Simulation summary

Within r²SCAN, a slab cut parallel to the (11-20) plane of W2Al (~13 Å slab cut parallel to {110} of the cubic parent structure, with Pt occupying the outermost Al sites) is found to have a D(E) averaged from about 0.2 eV below to about 0.2 eV above EF of 0.695 states/eV per atom.
A neutral native germanium interstitial in monoclinic Ba2Pt6SnGe [C2/m] (vs. pure elements, 30 atoms/cell) was studied in mBEEF (remark: doubtful: it includes the strain energy of another functional's geometry), where its formation energy E_f equals -0.11 eV.
Vanadium replacing germanium in scheelite zirconium orthogermanate (1/8 substitution) was studied in HSE06, where its calculated E_gap (HOMO-LUMO) equals 2.940 eV, its total magnetic moment per cell equals 1 μ_B and its maximum site-projected spin moment equals 0.810 μ_B.
Within r²SCAN, FePtCu2 [I-4m2] is found to have a D(E) averaged from about 0.2 eV below to about 0.2 eV above EF of 0.578 states/eV per atom, a mean carrier speed at the Fermi energy of 3.420 10⁵ m/s, a spin polarisation of the electronic states near the Fermi level of -58.89 % and a maximum site-projected spin moment of 3.346 μ_B.
Within SevenNet-l3i5 (machine-learned potential), monoclinic HfZr2Se3Te3 [Cm] (remark: doubtful: it includes the strain energy of another functional's geometry) is found to have a formation energy from the elements of -1.10 eV/atom.
A neutral Fe vacancy (site 1 of 2) in ZnFePO5 [P-1] (32-atom cell, from the pure elements) was studied in HSE06 (remark: doubtful: it includes the strain energy of another functional's geometry), where its formation energy E_f equals 7.62 eV.
Carbon replacing boron (3-fold site) in orthorhombic UFe2B6 [Immm] (1/18 substitution) was studied in HSE06, where its D(E) averaged from about 0.4 eV below to about 0.4 eV above EF equals 0.220 states/eV per atom, its spin polarisation of the electronic states near the Fermi level equals -15.06 %, its total magnetic moment per cell equals 13.78 μ_B and its maximum site-projected spin moment equals 1.653 μ_B.
Neutral antisite copper on the nickel sublattice (site 2 of 2) in orthorhombic PtNi2CuAl4 [Pmmm] (simulation box of 32 atoms) was studied in r²SCAN, where its mean radial shift ⟨Δr⟩ of the defect's first neighbours (negative if inward) equals 0.032 Å and its largest atomic shift in the host crystal equals 0.032 Å.
Within PET-OMat-S (machine-learned potential), monoclinic Ca2Rh2Sb [C2/c] is found to have a formation energy from the elements of -0.68 eV/atom.
the monoclinic Pd6Au5Ag(001) surface [P2/m] (d_slab = 13.7 Å) was studied in HSE06, where its D(E) averaged from about 0.2 eV below to about 0.2 eV above EF equals 0.391 states/eV per atom.
the rhombohedral NaYTl2Cl6(11-20) surface [R-3] (d_slab = 7.5 Å) was studied in r2SCAN+SOC (remark: doubtful: it includes the strain energy of another functional's geometry), where its surface energy per unit area equals 0.27 J/m^2.
Within r2SCAN+D3(BJ), the monoclinic RbKSb2S4(100) surface [C2] (d_slab = 15.2 Å) is found to have a surface energy per unit area of 0.34 J/m^2.
Pb3SnSe2Te2 [Cm] was studied in PBEsol, where its lowest optical-branch frequency at the BZ center (negative for an imaginary mode) equals 31.04 cm⁻¹.
the orthorhombic ZrCuSi(001) surface [Pnma] (d_slab = 10.8 Å) was studied in HSE06, where its D(E) averaged from about 0.2 eV below to about 0.2 eV above EF equals 0.422 states/eV per atom.
A 2D sheet of TeSe2 was studied in PBEsol, where its CBM depth below vacuum equals 3.86 eV.
the trigonal MgLa3Al2(11-20) surface [P-3m1] (d_slab = 8.0 Å) was studied in r2SCAN+D4, where its calculated VBM–CBM gap equals 0.00 eV.
Within r²SCAN, NiAs-type magnesium selenide [P6_3/mmc] is found to have a formation energy from the elements of -1.45 eV/atom. Experimentally, MgSe (Fm-3m) has a formation enthalpy of -293 kJ/mol, or -1.52 eV/atom (powder, tabulated experimental enthalpy).
Within r²SCAN, gallium replacing carbon (site 1 of 3) in triclinic Cu2C3S3 [P-1] (1/12 substitution) is found to have an average distance from the impurity site to the 2 nearest atoms of 1.940 Å and a relative change in volume per atom of 2.062 %.
Within PBEsol+DMFT, tetragonal CrCo5Ga4 [P4/mmm] is found to have a largest persistent d-electron local moment in the paramagnet of 1.836 μ_B and a largest instantaneous d-electron local moment of 2.622 μ_B.
A slab cut parallel to the (110) plane of Ti3WRu2 (thickness t ≈ 9 Å) was studied in HSE06, where its calculated VBM–CBM gap equals 0.00 eV.
A 2D sheet of trigonal Co2NiTe6 [P-31m] (layer number N = 1) was studied in HSE06 (remark: doubtful: the k-mesh, or the interpolation on it, may be too coarse), where its D(E) averaged from about 0.2 eV below to about 0.2 eV above EF equals 0.287 states/eV per atom.
A sheet of ZrMoS2Te2 [Cm] (1 layer) was studied in HISS (remark: doubtful), where its calculated minimum direct energy gap equals 0.721 eV.
the tetragonal Co2PtNi2Al5(101) surface [P4/mmm] (d_slab = 11.1 Å) was studied in PBEsol, where its net magnetic moment μ equals 0.09 μB/atom.
tetragonal Cs2V5O13 [I4mm] was studied in HSE06 (remark: doubtful), where its calculated largest gap near EF equals 2.212 eV.